Calculated properties

With DSH, we obtain for neutral interstitial fluorine in NaBiF6 (R-3) (32-atom host supercell) a computed max. energy gap near EF of 8.325 eV, a computed energy gap between occupied and unoccupied states of 8.325 eV, a net spin magnetic moment per cell of 1 μB and a largest local magnetic moment (spin contribution) of 0.693 μB. In experiments on undoped Tl3AsSe3 (R3m), the band gap is 1.3 eV. With DFT (PBEsol), we obtain for neutral interstitial selenium in Tl3AsSe3 (R3m) (28-atom host supercell) a computed max. energy gap near EF of 0.695 eV and a computed energy gap between occupied and unoccupied states of 0.695 eV. Calculations on aluminum replacing tin (site 2 of 3) in HfSn3S5Se3 (Pm) (1 of 9 replaced) with TM yield a computed max. energy gap near EF of 0.331 eV and a computed energy gap between occupied and unoccupied states of 0.000 eV. In the lab, TlSbP2S6 (P21) shows a band gap of 2.34 eV (powder, diffuse reflectance). Calculations on TlSbP2S6 (P21) with DFT (PBEsol) yield a computed max. energy gap near EF of 1.731 eV and a computed energy gap between occupied and unoccupied states of 1.731 eV. Calculations on carbon replacing phosphorus in Cs2PtP2 (C2/c) (1 of 12 replaced) with PBE0 (remark: doubtful) yield a computed max. energy gap near EF of 1.615 eV and a computed energy gap between occupied and unoccupied states of 1.615 eV. With HSE06 hybrid DFT, we obtain for a neutral S vacancy (site 1 of 3) in a sheet of Bi5SbS3Te6 (30-atom cell) (remark: doubtful: the cells may differ in a second way, such as a distortion that only some of them made, so their differences needn't come from the stated change) a computed max. energy gap near EF of 1.120 eV and a computed energy gap between occupied and unoccupied states of 1.120 eV. With DFT (PBEsol), we obtain for rhodium replacing copper in delafossite LaCuO2 (1 of 8 replaced) a computed max. energy gap near EF of 1.363 eV and a computed energy gap between occupied and unoccupied states of 0.370 eV. Calculations on H substituting for O (next to 2 Zr) in Ruddlesden-Popper Ba2ZrO4 (I4/mmm) (1 in 20) with HSE06 hybrid DFT yield a computed max. energy gap near EF of 4.536 eV and a computed energy gap between occupied and unoccupied states of 0.000 eV. With HSE06 hybrid DFT, we obtain for a neutral cesium monovacancy in Cs2AuBi (Cmcm) (32-atom host supercell) a computed max. energy gap near EF of 1.157 eV, a computed energy gap between occupied and unoccupied states of 0.000 eV, a net spin magnetic moment per cell of 1 μB and a largest local magnetic moment (spin contribution) of 0.122 μB. Calculations on Sr2AlBiO6 (P21/c) with HSE06 hybrid DFT yield a computed max. energy gap near EF of 2.780 eV and a computed energy gap between occupied and unoccupied states of 2.568 eV. Measurements on undoped LaAlO3 (R-3c) find a band gap of 5.6 eV (single crystal, optical measurement). Calculations on scandium replacing lanthanum in rhombohedral perovskite LaAlO3 (1 of 8 replaced) with revPBE0+SOC yield a computed max. energy gap near EF of 6.400 eV and a computed energy gap between occupied and unoccupied states of 6.400 eV. As measured, undoped Cu3AsS4 (Pmn21) has a band gap of 1.24 eV. Calculations on boron replacing arsenic in Cu3AsS4 (Pmn21) (1 of 4 replaced) with HSE06 hybrid DFT yield a computed max. energy gap near EF of 1.147 eV and a computed energy gap between occupied and unoccupied states of 0.000 eV.